First-principles data

With PBEsol, we obtain for Ba2PdNiSb2 (P-6m2) (under biaxial strain of +2.4% in the (0001) plane) an ε⊥ (normal to the (0001) plane) of -1.968 %. With PBEsol, we obtain for Cd5OS4 (I-4m2) (remark: doubtful) a relative permittivity εr (electronic contribution, averaged over directions) of 7.884 and a directionally averaged long-wavelength refractive index of 2.808. With HSE06, we obtain for MgCu5 (P-62m) (remark: doubtful: it includes the strain energy of another functional's geometry) a ΔEf of 0.0 eV atom⁻¹. Calculations on PbMoSe3Te (Pm) with r2SCAN+rVV10 yield an average distance from the Pb site to its 6 nearest neighbors of 3.017 angstrom. With r2SCAN, we obtain for Ca2TaPt4Si3 (P-4m2) a volume of 18 A^3/atom. Calculations on HgBe7S5Se3 (P3m1) with r2SCAN yield a CBM effective mass of 0.92 m_e. With r2SCAN+D3(BJ), we obtain for V3TeSe (Cmcm) a unit-cell parameter a of 4.519 angstrom, a b-axis length of 17.41 angstrom, a unit-cell edge length c of 4.541 angstrom, a ρ_calc of 6.681 g cm⁻³ and an average distance from each atom to its closest neighbor of 2.574 angstrom. Calculations on LaAu6Si2 (P4/mmm) (under biaxial strain of +0.8% in the (001) plane) with CHGNet 0.3.0 (machine-learned potential) yield a volume of 19 A^3/atom. With r2SCAN, we obtain for HfZrTi2Fe2Ru2 (P-4m2) a ΔEf of -0.4 eV atom⁻¹. Calculations on Cd3Be2Se4Te (R3m) (+3% [0001] uniaxial strain) with PET-OMat-S (machine-learned potential) yield a volume of 26 A^3/atom. Calculations on Ti4NbN4 (I4/m) with r2SCAN yield a volume of 11 A^3/atom. Calculations on CoAl2Sn2 (C2/m) with LDA yield a N(E) within ~0.2 eV of EF of 0.411 states/eV per atom. With vdW-DF, we obtain for NaZn2AlSe4 (I-42m) (remark: doubtful) a hole effective mass (harmonic mean over directions) of 0.401 m_e. Calculations on U2Pt2Sn (P4/mbm) (+4.5% shear deformation between [100] and [001]) with r2SCAN (remark: doubtful) yield an E_strain of 3.648 meV/atom and a σ_shear of 1.870 GPa. With AM05, we obtain for Co2WSi3 (P-4m2) a ΔEf of -0.4 eV atom⁻¹. With r2SCAN, we obtain for Ga2TeSe (P-3m1) a calculated band gap of 1.0 eV. As measured, GaTe0.5Se0.5 (alloy, monoclinic, C2/m) has a band gap of 1.8 eV (nanostructure, photoluminescence). Calculations on SrTe3 (P-421m) (at 2 GPa) with GAM yield a volume of 34 A^3/atom. With LDA, we obtain for CaRuC (P4/nmm) (remark: doubtful: it includes the strain energy of another functional's geometry) a ΔEf of 0.1 eV atom⁻¹. With PBEsol+U, we obtain for wolframite-type NiWO4 (remark: not the ground state) a largest on-site spin moment of 1.807 μB. Measurements on it find an ordered moment of 2.25 μB (single crystal, for Ni, single-crystal neutron diffraction). With PET-OMat-S (machine-learned potential), we obtain for TiAu5As (P4/mmm) (remark: without LO-TO splitting) a highest phonon wavenumber at q = 0 (without LO–TO splitting) of 189 cm-1. Calculations on CsCaSbCl6 (P312) (under biaxial strain of +0.5% in the (0001) plane) with optB88-vdW yield an E_strain of 0.136 meV/atom and an average of the two in-plane principal stresses (tension taken as positive) of 0.120 GPa. With PBEsol, we obtain for ScNbF8 (Amm2) a ΔEf of -3.4 eV atom⁻¹. With r2SCAN, we obtain for BaPbAg2Te2F2 (P4mm) a ρ_calc of 7.403 g cm⁻³, an average distance from each atom to its closest neighbor of 2.752 angstrom, a unit-cell parameter a of 4.409 angstrom, a unit-cell edge length c of 9.849 angstrom and an average distance from the Pb site to its 4 nearest neighbors of 2.656 angstrom. Calculations on Li2RhGa (F-43m) (under biaxial strain of +2.4% in the (001) plane) with rev-vdW-DF2 (remark: without LO-TO splitting) yield a highest phonon wavenumber at q = 0 (without LO–TO splitting) of 428 cm-1. With PBEsol, we obtain for Pt5ZnSi (P4/mmm) a C44 of 88.88 GPa, an isotropic Poisson ratio (VRH) of 0.343, a polycrystalline P-wave velocity of 4.510 km s⁻¹, a transverse elastic wave velocity in the polycrystal of 2.205 km s⁻¹ and a Debye temperature (elastic) of 299.4 K. Calculations on Mg2PN3 (Cmc21) (-1.2% uniaxial strain along [010]) with HSE06+BSE yield an Eb^exc of the direct-exciton ground state of 0.558 eV and a real part of the complex refractive index at 589 nm with excitonic effects of 2.104. Calculations on KAuCdS2 (P2/c) (+1% [100] uniaxial strain) with HSE06 yield a calculated band gap of 3.0 eV. With r2SCAN, we obtain for Pd3Cu2In2 (R-3m) a volume of 16 A^3/atom. Calculations on YMn2SnSi (I4mm) (+2% [110] uniaxial strain) with PBEsol yield a volume of 18 A^3/atom. Calculations on AuScO2 (R-3m) (at the lattice parameters of AgScO2) with HSE06 yield a calculated band gap of 2.9 eV. With MACE-MPA-0 (machine-learned potential), we obtain for CoInPd4 (Pm) a softest optical mode frequency at q = 0 (negative if unstable) of 63.73 cm-1. With PBEsol, we obtain for RbCd4Bi3 (P4/mmm) a N(E) within ~0.2 eV of EF of 0.217 states/eV per atom.